compound & space group & system & method & remark & cell volume per atom [Å³/atom] & expt. \\
\hline
VMnFeMg & No. 216 & - & r2SCAN meta-GGA & doubtful & 14.9 & - \\
BaPdS2 & No. 63 & -1% (001) biaxial strain & r2SCAN meta-GGA & - & 25.5 & - \\
CaNb2S6 & No. 12 & - & PET-OMat-S (machine-learned potential) & - & 25.0 & - \\
AuGaSe2 & No. 84 & - & DFT-LDA & doubtful: it relaxed to a cell whose proportions differ from the given one's by over 8% & 26.8 & - \\
V2NbCu3 & No. 123 & - & DFT (PBEsol) & - & 12.9 & - \\
CH8AsN3O4 & No. 14 & P = 2 GPa & rVV10 & - & 8.6 & CH8AsN3O4 (P21/c) at ambient pressure: volume 9.58 Å³/atom (295 K, diffraction) \\
MnSTe & No. 187 & - & rev-vdW-DF2 & not the ground state; doubtful: it relaxed to a cell whose proportions differ from the given one's by over 8% & 19.3 & - \\
Hg2Zn2Se3Te & No. 5 & - & Stillinger-Weber (force field) & - & 26.7 & - \\
inverse spinel Mg2TiO4 & No. 74 & +1.5% (001) biaxial strain & PET-MAD-S 1.6 (machine-learned potential) & - & 10.9 & - \\
AgBiS & No. 1 & P = 4 GPa & HSE06 hybrid DFT & - & 24.0 & - \\
TiNb2Ru4Al & No. 166 & R-3m atomic arrangement with 50% mixed pairs & DFT (PBEsol) & - & 14.6 & - \\
BaAgN & No. 15 & uniaxial [010] strain of +2.4% & DFT (PBEsol) & - & 22.1 & - \\